Simulation summary

Crystal  Space group  System  Functional  Remark  Ionization potential [eV]  measured
In2TeSe  R3m  sheet, 2 layers  PBE+D3(BJ)  doubtful  5.1  -
zinc-blende aluminium antimonide(110) slab  -  13.1-Å-thick slab  PBEsol+D3  -  4.8  ionisation energy = 5.22 eV ((110) face)
zinc-blende GaAs  F-43m  (110) surface, 16.3 Å film  MS2  -  5.1  ionisation energy = 5.49 eV ((110) face, photothreshold)
ordered Sn0.25Ge0.75(100) slab  Pmn21, #31  H-terminated 8.4 Å slab  DFT (LDA)  -  4.8  -
3R-molybdenum(IV) sulfide  R3m, #160  nanosheet, 3 monolayers  DFT (LDA)  doubtful  5.5  MoS2 (2H monolayer, P63/mmc): ionisation energy = 6.02 eV (monolayer, UPS)
Ge2BiSbTe5(010) slab  Cm, #8  9.1-Å-thick slab  hybrid DFT (HSE06)  doubtful  5.0  -
alpha-quartz germanium oxide(0001) slab  P3221, #154  19.0-Å-thick slab  PBE+rVV10L  -  8.3  -
zinc-blende magnesium selenide(110) slab  F-43m, #216  12.6-Å-thick slab  DFT-PBEsol  -  6.3  -
InGaAlAs3(11-20) slab  P3m1, #156  8.2-Å-thick slab  PBE+D3(BJ)  -  5.1  -
rock-salt BaTe  Fm-3m  (110) surface, 4.9 Å film  HSEsol  -  5.0  BaTe (cubic, Fm-3m): ionisation energy = 4.8 eV (298 K, photoelectric threshold)
wurtzite AlAs  P63mc  (11-20) surface, 12.0 Å film  PBE0@PBE  -  6.2  AlAs (F-43m): ionisation energy = 6 eV
LiMgN  Pnma  (001) surface, 12.5 Å film  DFT-PBEsol  -  2.9  -
tetragonal strontium hafnium oxide(100) slab  I4/mcm, #140  8.6-Å-thick slab  DFT-PBEsol  -  6.0  -
CdSnO3  C2/m  (001) surface, 21.6 Å film  DFT-PBE  -  7.2  -
2H-ScCuO2(11-20) slab  -  6.4-Å-thick slab  HSEsol  -  5.0  -
ordered Sn0.75Ge0.25C  -  nanosheet  hybrid DFT (HSE06)  -  5.0  -